Computed values

## InAlAsSb in Pmm2, -1.2% biaxial strain in the (100) plane
r2SCAN results
mean atomic volume: 28.3 A^3/atom

## Cs4LiI5 in R-3m
MACE-MPA-0 (machine-learned potential) results
lowest zone-centre optic mode frequency (negative when imaginary): -138.0 cm-1

## K2AlInO4 in P2/m
r²SCANh results
calculated band-gap energy: 4.30 eV

## trigonal Hf1 Se1 Te1 in No. 156, uniaxial [11-20] strain of +2.4%
r²SCAN+rVV10 results
mean density of states in a window of roughly ±0.2 eV centred on EF: 0.171 states/eV per atom

## trigonal C3 Nb1 Ta2 Ti3 in No. 156
PBEsol results
remark: without LO-TO splitting
highest optical phonon frequency at Γ: 645 cm-1

## tetragonal Hg1 Na2 S4 Si1 in No. 121, -4.5% [110] uniaxial strain, lateral dimensions fixed
HSE06 results
calculated Eg (direct): 2.846 eV
strain-induced change in total energy: 12.66 meV/atom
uniaxial normal stress (compression negative): -3.784 GPa

## trigonal ordered TaW0.5Mo0.5P2 in No. 156
PBEsol results
E_form: -0.78 eV per atom

## rhombohedral Ca1 Mg2 O6 W1 in No. 146
PBEsol results
orientationally averaged electronic relative permittivity εr,∞: 4.158
mean long-wavelength refractive index: 2.039
optical birefringence (extraordinary minus ordinary): -0.035

## MgAg2GeS4 in I-42m
vdW-DF3-opt1 results
mean atomic volume: 22.1 A^3/atom

## tetragonal Li1 N1 S1 Sr2 in No. 123
PBEsol results
remark: without LO-TO splitting
highest optical phonon frequency at Γ: 610 cm-1

## rhombohedral Rb4 Sb2 Zn1 in No. 166
PBEsol results
elastic modulus C13: 5.69 GPa
elastic modulus C33: 30.97 GPa
elastic modulus C44: 2.62 GPa
Poisson's ratio from the Hill-averaged bulk and shear moduli: 0.316
longitudinal wave speed cL in a polycrystal: 2.396 km/s
transverse wave speed cT in a polycrystalline solid: 1.244 km/s

## orthorhombic tantalum monohydride in No. 66
PBEsol results
EPC constant λ: 0.301
electronic mean free path ℓ at 300 K: 15.00 nm

## orthorhombic ordered Sc2In0.5Al0.25Ga0.25 in No. 44
PBEsol results
longitudinal wave speed cL in a polycrystal: 5.439 km/s
transverse wave speed cT in a polycrystalline solid: 3.114 km/s
elastic Debye temperature θD: 371.7 K

## orthorhombic ordered Ga2S2Te0.5Se0.5 in No. 44, in the unit cell of Al4S4TeSe
mTASK results
calculated band-gap energy: 3.36 eV

## SiS in Cmc21, +3% biaxial strain in the (010) plane, other dimensions held
OFR2 results
remark: doubtful: so small a gap may close between the k-points
calculated band-gap energy: 0.07 eV

## rhombohedral B2 Fe1 O6 Y1 in No. 148
PBEsol results
remark: not the ground state
mean atomic volume: 10.3 A^3/atom

## cubic Be1 Mg3 Se4 in No. 215
r2SCAN results
D_calc: 3.480 g/cm^3
mean NN distance: 2.393 Å
cell length a: 5.747 Å
avg. distance from Mg to its 4 NNs: 2.561 Å
avg. distance from Be to its 4 NNs: 2.292 Å

## tetragonal magnesium sulfate in No. 82
r2SCAN results
lowest zone-centre optic mode frequency (negative when imaginary): 87.63 cm-1

## Zn2HgAsI3 in Pm, +0.8% biaxial strain in the (010) plane
PET-OMAD-S (machine-learned potential) results
lowest zone-centre optic mode frequency (negative when imaginary): 26.93 cm-1

## rhombohedral Pb3 Sn1 Te4 in No. 166
r2SCAN results
D_calc: 7.581 g/cm^3
mean NN distance: 3.238 Å
cell length a: 4.590 Å
lattice parameter c: 45.04 Å
average nearest-neighbor distance at the 6-coordinate Te site: 3.248 Å

## tetragonal ordered Cd0.6Mg0.4Se0.2Te0.8 in No. 119
PBEsol results
E_form: -0.62 eV per atom

## HfV2S2Se3Te in Cm
r²SCAN+D3(BJ) results
mean density of states in a window of roughly ±0.4 eV centred on EF: 0.384 states/eV per atom
spin polarisation near the Fermi level: 41.87 %
highest spin moment of any atom: 1.335 μB
enthalpy of mixing ΔH_mix from the Cm end members Hf3S2Se3Te and V3S2Se3Te: 35.02 meV/atom

## monoclinic C1 N3 V4 in No. 10
HSE12 results
mean density of states in a window of roughly ±0.2 eV centred on EF: 0.313 states/eV per atom

## tetragonal Ca3 Eu1 Zn2 in No. 99
LDA (VWN) results
magnetic moment per atom: 1.19 μB per atom

## trigonal ordered Na0.5Li0.5TaS2 in No. 164
PET-OMAD-S (machine-learned potential) results
remark: without LO-TO splitting
highest optical phonon frequency at Γ: 376 cm-1

## monoclinic ordered SbSe0.5S1.5 in No. 8
rVV10 results
average electron effective mass: 0.24 m_0

## GdOF in R-3m
r²SCAN0 results
calculated band-gap energy: 7.60 eV

## white P in P-1, at 0.5 GPa
r²SCAN+D3(BJ) results
mean atomic volume: 24.7 A^3/atom
measured: P (P-1) at ambient pressure: volume 26.47 Å³/atom (158 K, diffraction)

## trigonal Be1 Cd2 S1 Se2 in No. 156
MACE-MPA-0 (machine-learned potential) results
bulk elastic modulus: 51 GPa

## trigonal B1 Ga1 In1 P3 in No. 156, uniaxial [0001] strain of -2%
HSE06 results
calculated Eg (direct): 0.857 eV

## tetragonal K1 Li1 S1 Te4 in No. 82
LDA results
remark: doubtful: it includes the strain energy of another functional's geometry
E_form: -0.14 eV per atom

## B19′ NiTi, uniaxial [100] strain of -1%
PBEsol results
longest Ni bond length in the first coordination shell: 2.855 Å
avg. transverse strain εT: 0.320 %